[r²SCAN+rVV10] C2H6N4S2 in C2/c: calculated min. direct gap = 3.99 eV
[HSE06] Sr₈Bi₄H₂O in I4/mmm: calculated min. direct gap = 1.52 eV, calculated band-gap energy (incl. SOC) = 0.97 eV, calculated minimum direct band gap with spin-orbit coupling = 0.99 eV
[GW (G₀W₀@r²SCAN)] ordered Mg₀.₅Zn₀.₅F₂ in Pnc2: calculated min. direct gap = 9.64 eV, Z(VBM) = 0.82, quasiparticle weight at the conduction band minimum = 0.88, calculated band-gap energy (incl. SOC) = 9.58 eV, calculated minimum direct band gap with spin-orbit coupling = 9.64 eV
[r²SCAN+rVV10] C₇H₅Cl₂NO in P-1: calculated min. direct gap = 3.25 eV
[GW (G₀W₀@r²SCAN)] alpha-Ca(BH4)2 in Fddd: calculated min. direct gap = 8.49 eV, Z(VBM) = 0.81, quasiparticle weight at the conduction band minimum = 0.85
[HSE06] Ba₃CeRe₂N₈ in P-3m1: calculated min. direct gap = 2.41 eV, calculated band-gap energy (incl. SOC) = 2.21 eV, calculated minimum direct band gap with spin-orbit coupling = 2.29 eV
[GW (G₀W₀@r²SCAN)] ZrSnO₄ in I-4m2: calculated min. direct gap = 5.72 eV, Z(VBM) = 0.76, quasiparticle weight at the conduction band minimum = 0.83, calculated band-gap energy (incl. SOC) = 5.41 eV, calculated minimum direct band gap with spin-orbit coupling = 5.72 eV
[HSE06] Tl4CrI6 in Cccm: calculated min. direct gap = 2.47 eV, calculated band-gap energy (incl. SOC) = 2.43 eV
[HSE06] K2ThMo3O12 in C2/c: calculated min. direct gap = 5.06 eV, calculated band-gap energy (incl. SOC) = 5.04 eV, calculated minimum direct band gap with spin-orbit coupling = 5.06 eV
[r²SCAN+rVV10] Ba₄Tb₂Cd₃S₁₀ in Cmc2₁ (remark: 4f levels left out): calculated min. direct gap = 2.23 eV
[HSE06] Ba2Pu3O8 in C2/m: calculated min. direct gap = 2.62 eV
[HSE06] RbKMnF6 in F-43m: calculated min. direct gap = 5.72 eV
[HSE06] La3WO6Cl3 in P63/m: calculated min. direct gap = 4.56 eV, calculated band-gap energy (incl. SOC) = 4.54 eV, calculated minimum direct band gap with spin-orbit coupling = 4.54 eV; vs measured: optical gap 3.84 eV (powder, diffuse reflectance)
[HSE06] K₄Ni₃O₆ in P1: calculated min. direct gap = 2.15 eV
[r2SCAN] K₂PdCl₂F₄ in I4/mmm: calculated min. direct gap = 1.69 eV
[r2SCAN] PrNdCu₂O₂S₂ in P4mm (remark: 4f levels left out): calculated min. direct gap = 2.10 eV